Simulation summary

monoclinic HfTaS2Se2 [Pm] (biaxially strained by +3% in the (100) plane) was studied in PBE+D3(BJ), where its largest Se–ligand distance in the first coordination shell equals 2.688 angstrom and its out-of-plane strain ε<sub>⊥</sub> for the (100) orientation equals -1.176 %.

Within rev-vdW-DF2, ordered GeS<sub>0.25</sub>Se<sub>0.75</sub> [Pm] is found to have a mean atomic volume of 23 A^3/atom.

Within PBEsol+D3, In<sub>3</sub>AlP<sub>3</sub>As [P3m1] (+1.5% uniaxial deformation along [0001], cell otherwise fixed) is found to have a calculated bandgap energy of 0.4 eV.

ordered In<sub>0.5</sub>Ga<sub>0.5</sub>Sb [Cm] was studied in PBEsol (remark: doubtful: it includes the strain energy of another functional's geometry), where its ΔE relative to the Cm ordered structure (39% unlike pairs) equals 7.671 meV per atom.

Within PBE, 24R-SiC [R3m] is found to have a mean atomic volume of 10 A^3/atom. Experiment gives it a volume of 10.37 Å³/atom (24-layer polytype, diffraction).

Within PBEsol, ScInGa<sub>2</sub>O<sub>6</sub> [R3] (ordered, space group R3, 100% unlike pairs) is found to have a calculated bandgap energy of 2.8 eV.

WCrP<sub>4</sub> [Cm] was studied in PBE, where its lowest optical phonon frequency at Γ (imaginary shown as negative) equals 203.1 cm-1.

HfZr<sub>2</sub>TiO<sub>8</sub> [I-42m] ([001] axis strained uniaxially by +1.6%) was studied in PBE (remark: doubtful), where its electron effective mass equals 3.06 m₀.

Cs2SnI6 [Fm-3m] (-0.75% uniaxial strain along [111]) was studied in PBE, where its cell length a equals 12.03 angstrom, its density ρ equals 4.370 g/cc, its ⟨d<sub>NN</sub>⟩ equals 3.205 angstrom, its shortest I nearest-neighbour distance equals 2.910 angstrom, its largest I–ligand distance in the first coordination shell equals 2.910 angstrom and its average transverse strain equals 0.180 %. When unstrained Cs2SnI6 (cubic vacancy-ordered perovskite, Fm-3m) is measured, a = 11.628 Å (powder XRD).

ordered Zr<sub>0.5</sub>Ti<sub>0.5</sub>Se<sub>2</sub> [P2/m] (+1.5% isotropic strain within the (100) plane) was studied in PBE+D3(BJ), where its strain energy equals 3.668 meV per atom and its mean biaxial stress (tension positive) equals 1.833 GPa.

Within PBE+D3(BJ), W2Sn2S3Se5 [P3m1] (at 8 GPa) is found to have a calculated bandgap energy of 0.0 eV.

Within PBEsol, Ca2SiO4 [P21/c] is found to have a shortest Ca nearest-neighbour distance of 2.283 angstrom and a largest Ca–ligand distance in the first coordination shell of 2.583 angstrom.

SrCaZr2O6 [Imm2] was studied in r2SCAN, where its formation energy per atom equals -3.6 eV per atom.

Zr<sub>2</sub>WMoS<sub>8</sub> [P3m1] ([1-100] axis strained uniaxially by -1.5%) was studied in PBE+D3(BJ), where its mean atomic volume equals 19 A^3/atom.

Within LDA, SbNbO<sub>4</sub> [Cmmm] (at a pressure of 4 GPa) is found to have a mean atomic volume of 13 A^3/atom. In experiments on SbNbO4 (Pna21) at ambient pressure, the volume is 13.47 Å³/atom (diffraction).

Within LDA, CoPt<sub>2</sub>Ni [Cmmm] (under biaxial strain of +2% in the (010) plane, other dimensions fixed) is found to have an average DOS within approximately ±0.2 eV of the Fermi level of 1.416 states/eV per atom, an average electron speed at the Fermi level of 2.751 10⁵ m/s, a spin polarization ratio near the Fermi energy of -56.34 % and a highest spin magnetic moment among all atomic sites of 1.830 μ_B.

Ga<sub>3</sub>PBi<sub>2</sub> [Imm2] was studied in SevenNet-l3i5 (machine-learned potential), where its lowest optical phonon frequency at Γ (imaginary shown as negative) equals 41.52 cm-1.

BiSbO4 [Cmmm] (at 4 GPa) was studied in SevenNet-l3i5+D3(BJ) (machine-learned potential), where its mean atomic volume equals 14 A^3/atom. Measurements on BiSbO4 (C2/c) at ambient pressure find a volume of 12.86 Å³/atom (293 K, diffraction).

Within HSE06, Ti<sub>3</sub>Pt<sub>3</sub>GeSi<sub>2</sub> [P-6] (remark: doubtful: the step to a band edge, which was taken from another method's bands, may not hold here) is found to have a calculated bandgap energy of 0.0 eV.

tungsten triselenide [Pm-3m] was studied in SevenNet-l3i5 (machine-learned potential), where its energy relative to the P4/ncc phase equals 405.6 meV per atom.

Within WC, fcc gold is found to have a mean atomic volume of 17 A^3/atom. Measurements on Au (Fm-3m) find a volume of 16.88 Å³/atom (293 K, diffraction).

ordered Sn<sub>0.375</sub>Si<sub>0.625</sub> [R3m] was studied in PBEsol, where its mean atomic volume equals 25 A^3/atom.

BiAl3O6 (bismuth aluminum oxide) [Cm] was studied in PBEsol, where its direction-averaged hole mass m<sub>h</sub> (harmonic mean) equals 1.770 m₀.

NiAl6 [R-3m] (-1.2% biaxial strain in the (0001) plane) was studied in PBEsol, where its cell length a equals 2.781 angstrom, its lattice constant c equals 46.39 angstrom, its density ρ equals 3.537 g/cc, its ⟨d<sub>NN</sub>⟩ equals 2.639 angstrom, its shortest Al nearest-neighbour distance equals 2.451 angstrom and its largest Al–ligand distance in the first coordination shell equals 2.874 angstrom.

Within SCAN, In<sub>4</sub>GaAl<sub>3</sub>N<sub>8</sub> [Cm] is found to have a calculated smallest direct gap of 1.143 eV.

Within PBEsol, YNbO4 [P-4m2] (at 12 GPa) is found to have a mean atomic volume of 11 A^3/atom. Measurements on YNbO4 (C2/c) at ambient pressure find a volume of 12.36 Å³/atom (diffraction).

Hf3Si3N8 [R-3m] was studied in PBE, where its mean atomic volume equals 11 A^3/atom.

Within PBEsol, magnesium metastannate [Pnma] is found to have a mean atomic volume of 11 A^3/atom.

Within GW (G0W0 from PBE), h-boron nitride ([1-100] axis strained uniaxially by +2.4%) is found to have a calculated smallest direct gap of 4.994 eV. Experiment gives BN (hexagonal (layered), P63/mmc) a smallest direct gap of 6.42 eV (film, 300 K, photocurrent excitation spectroscopy).

Ca<sub>2</sub>SrP<sub>2</sub>O<sub>8</sub> [R-3m] ([0001] axis strained uniaxially by +1.2%) was studied in r2SCAN, where its average transverse strain equals -0.309 %.

PbSnO2S [P4/mmm] was studied in SevenNet-0 (machine-learned potential) (remark: without LO-TO splitting), where its top zone-centre optical mode equals 541 cm-1.

Within MACE-MPA-0 (machine-learned potential), a 2D form of ZnH<sub>2</sub>O<sub>2</sub> is found to have an average in-plane Young's modulus Y<sub>2D</sub> of 51.57 N/m.